| Formula | Space group | Case | Method | Remark | Calculated bandgap [eV] | experimental value |
|---|---|---|---|---|---|---|
| scandium antimonide | P6$_{3}$/mmc, No. 194 | at a pressure of 1 GPa | LDA | - | 0.00 | - |
| Ag1 Au1 Mg1 Y1 | I4/mmm, No. 139 | - | HSEsol | - | 0.00 | - |
| zinc cyanamide | I$\bar{4}$2d, No. 122 | uniaxial strain ∥ [110]: -1.5% | BLYP | - | 3.60 | unstrained ZnCN2 (I-42d): band gap = 4.32 eV (indirect gap) |
| Li1 O4 Rb1 W1 | I$\bar{4}$, No. 82 | uniaxial strain ∥ [001]: -3.6% | HSE06 | - | 6.49 | - |
| cubic antiperovskite Na$_{3}$OI | - | - | HSE06 | - | 3.44 | - |
| rhombohedral BaTiO3 | R3m | -1.6% biaxial strain in the (11-20) plane | HISS | - | 4.41 | unstrained BaTiO3 (perovskite, P4mm): band gap = 3.3 eV (approximate) |
| Br4 Cd1 Na2 | Cmmm, No. 65 | - | TASK | - | 5.00 | - |
| orthorhombic potassium cyanide | Pmmn, No. 59 | - | LDA | - | 5.03 | - |
| O8 Ta2 Ti1 V1 | Imm2, No. 44 | - | r2SCAN+rVV10 | - | 0.00 | - |
| Au3 Ca1 Lu2 | P4/mmm, No. 123 | - | HISS | - | 0.00 | - |
| As1 Ga1 In1 Sb1 | Cc, No. 9 | - | PBE0 | - | 1.05 | - |
| Al4SnAs2Se | I-42m | - | HSE06 | - | 1.44 | - |
| Mo1 Ta3 | Fm$\bar{3}$m, No. 225 | - | LAK | - | 0.00 | - |
| BaCd3Se4 | P63/mmc | on the lattice of BaCa3Se4 | PBE0 | - | 1.81 | - |
| Ir1 Mg1 Ta1 Zn1 | F$\bar{4}$3m, No. 216 | - | r2SCAN | doubtful: the gap is so narrow that the bands may be crossed or inverted | 0.09 | - |
| Y3ZnHgIn | I4/mmm | - | PBEsol | - | 0.00 | - |
| ZrPd2Au | Fmmm | - | HSE06 | - | 0.00 | - |
| As2 Ba1 Mn1 O1 Ti1 | Pmmm, No. 47 | - | AM05+U | - | 0.00 | - |
| Al1 Ca1 O1 Sb1 | P6$_{3}$mc, No. 186 | - | N12-SX | - | 1.95 | - |
| barium carbonate | C2/m, No. 12 | - | HSE06 | - | 5.97 | - |
| YNi4Sn | Cmmm | - | HISS | - | 0.00 | - |
| MoCl6 | P-31m | at 0.5 GPa | HSE06+D3 | - | 1.91 | - |
| SrMgAgAl2 | Imm2 | - | HSE06 | - | 0.00 | - |
| Al4 As3 Sb1 | Pmm2, No. 25 | - | DD-r2SCANH | - | 1.60 | - |